Simulation summary

## monoclinic Ir2Ga5 in C2/c
GGA-PBEsol results
volume: 16 Å³ per atom

## tetragonal HfTi4MoSi4 in P4/m, ε_[110] = -2.4%, uniaxial
GGA-PBEsol results
volume: 15 Å³ per atom

## FePt2 in I41/amd
MACE-MPA-0 (machine-learned potential) results
remark: not the ground state
volume: 15 Å³ per atom

## trigonal In6NP4As in P3m1
rSCAN results
volume: 24 Å³ per atom

## tetragonal Fe5Co2Pd in I-4m2
SevenNet-0 (machine-learned potential) results
remark: doubtful: it relaxed to a cell whose proportions differ from the given one's by over 8%
volume: 12 Å³ per atom

## tetragonal Ca3In2O6 in I4/mmm
vdW-DF3-opt1 results
volume: 14 Å³ per atom

## KBiSTe in R3m, R3m order with 50% unlike pairs
GGA-PBEsol results
volume: 31 Å³ per atom

## In5Ga2AlN8 in P3m1
GFN1-xTB (tight binding) results
volume: 15 Å³ per atom

## tetragonal dihafnium silicide in I4/mcm, ε_[100] = -3%, uniaxial
r²SCAN results
volume: 18 Å³ per atom

## cubic molybdenum monocarbide in Fm-3m
OFR2 results
volume: 10 Å³ per atom

## LiHg2TlO4 in I-42m
GGA-PBEsol results
volume: 16 Å³ per atom

## MgZnGa2Al2O8 in Imm2, -1.5% biaxial strain in the (001) plane
r2SCAN+D4 results
volume: 10 Å³ per atom

## TiPo in P63/mmc
r²SCAN results
volume: 24 Å³ per atom
measured: volume 22.66 Å³/atom (diffraction)

## Sc3SbTe2 in C2/m, C2/m order
r²SCAN results
volume: 26 Å³ per atom

## Magnéli phase V8O15
r²SCAN results
volume: 10 Å³ per atom
measured: volume 9.90 Å³/atom (diffraction)

## orthorhombic perovskite ScVO3
GGA-PBEsol results
volume: 10 Å³ per atom